Simulation summary

crystal, symmetry, system, functional, remark, result, measured
C3H6NSb, "C2/c, #15", at 4 GPa, r²SCAN+D3(BJ), -, calculated direct band gap 3.476 eV, -
GaVO4, Cmmm, on the lattice of GaTaO4, HSE, -, calculated direct band gap 1.741 eV; arithmetic mean of the Voigt and Reuss shear moduli 77.43 GPa; VRH Young's modulus 187.3 GPa; Hill-averaged Poisson ratio 0.209; longitudinal wave velocity of the polycrystalline aggregate 6.698 km/s; polycrystalline transverse sound velocity 4.061 km/s, -
iron germanide Fe3Ge, "Fm-3m, #225", +1.5% uniaxial strain along [111], BEEF-vdW, -, net magnetic moment μ 1.33 μ_B/atom, unstrained Fe3Ge (Fm-3m): saturation moment per atom 1.323 μB (saturation magnetisation)
strontium scandium sulfide SrScS2, "R-3m, #166", -, PET-OMAD-S (machine-learned potential), -, elastic stiffness constant C44 66.06 GPa; Hill-averaged Poisson ratio 0.245; longitudinal wave velocity of the polycrystalline aggregate 5.985 km/s; polycrystalline transverse sound velocity 3.477 km/s; θD^el 417.2 K, -
intermetallic CsBaBi, "P4/nmm, #129", at 3 GPa, GLLB-SC, -, average electron effective mass 0.95 m₀, -
Sc4Se3Te3, R-3m, -1.5% biaxial strain in the (0001) plane, SevenNet-0+D3(BJ) (machine-learned potential), -, atomic volume 25.0 Å³ per atom, -
RbSeO4F, P-1, -, HSE06+BSE, -, ground-state direct-exciton binding energy 4.809 eV; E_opt (first bright exciton) 3.893 eV, -
calcium manganese antimonide CaMnSb2, "P4/nmm, #129", +1.5% biaxial strain in the (001) plane, r²SCAN, -, out-of-plane strain normal to (001) -1.062 %, -
CaIrO3-type MgGeO3, -, +1% biaxial strain in the (001) plane, LDA, -, calculated direct band gap 2.724 eV, "unstrained MgGeO3 (Pbca): optical gap 5.68 eV (polycrystal, 295 K, diffuse reflectance)"
intermetallic Co8Sn, "I4/mmm, #139", no spin, r²SCAN, -, calculated electronic band gap 0.00 eV, -
Ga2CrTeO8, "Cmmm, #65", "+2.4% biaxial strain in the (001) plane, other dimensions held", LAK, -, net magnetic moment μ 0.17 μ_B/atom, -
titanium molybdenum carbide Ti2Mo2C3, "R-3m, #166", -, GGA-PBEsol, -, atomic volume 11.2 Å³ per atom, -
intermetallic CoPt4Fe3, "I4/mmm, #139", -, PET-OMat-S (machine-learned potential), not the ground state, θD^el 337.8 K, -
PF3, Ama2, at 2 GPa, LDA, doubtful, average electron effective mass 2.06 m₀, -
NaGaCr2O8, C2/m, +1.2% biaxial strain in the (100) plane, r²SCAN, -, atomic volume 13.3 Å³ per atom, -
intermetallic FeCo4Ga, "C2/m, #12", -, TM, -, net magnetic moment μ 1.47 μ_B/atom, -
W2MoSe4Te2, P3m1, +1.5% biaxial strain in the (0001) plane, SevenNet-0+D3(BJ) (machine-learned potential), -, atomic volume 22.3 Å³ per atom, -
thallium iron chloride TlFeCl6, "R-3, #148", spins up-up-down, BLYP, -, calculated electronic band gap 0.40 eV, -
intermetallic Ni6ZnPb, "P-6m2, #187", -, GGA-PBEsol, -, D(E) averaged from about 0.2 eV below to about 0.2 eV above EF 1.146 states/eV per atom; spin polarization near EF -37.56 %; largest atomic spin magnetic moment 0.177 Bohr magnetons, -
Mg5Pd4Co, P4/mmm, -, LDA, -, D(E) averaged from about 0.2 eV below to about 0.2 eV above EF 0.451 states/eV per atom, -
FeSi-type RhSn, -, at 3 GPa, r²SCAN, -, D(E) averaged from about 0.2 eV below to about 0.2 eV above EF 0.264 states/eV per atom, -
intermetallic Ca2RhPt3, "R-3m, #166", -, LDA, -, ΔHf -0.87 eV/atom, -
cesium magnesium bismuth chloride CsMgBiCl6, "P312, #149", at 3 GPa, GGA-PBEsol, -, onset energy of strong light absorption (abs. coeff. 10/μm) 3.994 eV; reflectance at 589 nm 12.44 %; 589 nm refractive index 2.090; 589 nm extinction coefficient 0.000; 193 nm refractive index 1.478; 193 nm extinction coefficient 0.677, -
9R-ZnS, -, -, r²SCAN, -, "crystal density 4.132 g/cm3; nearest-neighbor distance averaged over all atoms 2.333 Å; unit cell dimension a 3.808 Å; cell length c 28.07 Å; ⟨dNN⟩ (Zn site, 4-fold coordination) 2.334 Å", "density 4.13 g/cm³ (matraite (3R), calculated from cell for pure ZnS, X-ray), a = 3.82, c = 28.08 Å (9R)"